DFT results

r²SCAN run on Sc9Re12Ir8N6 (space group P312) finished: computed band gap Eg = 0.00 eV
DD-r2SCANH run on AlSi2ON3 (space group No. 11) finished: computed band gap Eg = 6.47 eV; vs measured: AlSi2ON3 (beta-sialon, P63/m): band gap = 6.2 eV (ceramic)
HSE run on K2Pd3PtSe6 (space group P-3m1) finished: computed band gap Eg = 1.79 eV
r²SCAN run on SrBe3O4 (space group P-62c) finished: computed band gap Eg = 4.65 eV
r2SCANh run on TiZnSb2 (space group I-42d) finished: computed band gap Eg = 1.10 eV
r²SCAN run on Si3H4 (space group No. 143) finished: computed band gap Eg = 2.28 eV
G0W0 with spin-orbit coupling run on GeNb9O9Cl20F (space group No. 1) finished: computed band gap Eg = 1.89 eV
r²SCAN run on HfH3 (space group No. 223) finished: computed band gap Eg = 0.00 eV
HSE run on BaPb14Ti16SnO48 (space group No. 25) finished: computed band gap Eg = 2.56 eV
r2SCAN+U run on FeNbO4 (space group No. 113) finished: computed band gap Eg = 2.42 eV; vs measured: FeNbO4 (phase not stated): optical gap = 2.05 eV (indirect, photoelectrolysis quantum efficiency)
r²SCAN run on Be4Si2PN7 (space group C2) finished: computed band gap Eg = 4.16 eV
HSE run on Cr3Ga (space group Fm-3m) finished: computed band gap Eg = 0.00 eV
HSE run on DyAlO3 (space group P63/mmc) (remark: 4f levels left out) finished: computed band gap Eg = 5.26 eV
r²SCAN run on TiTeO4 (space group No. 33) finished: computed band gap Eg = 2.46 eV
HSE run on Pb6Lu2O9 (space group No. 66) finished: computed band gap Eg = 2.71 eV
HSE run on Tl2SmCl5 (space group Pnma) (remark: 4f levels left out) finished: computed band gap Eg = 4.31 eV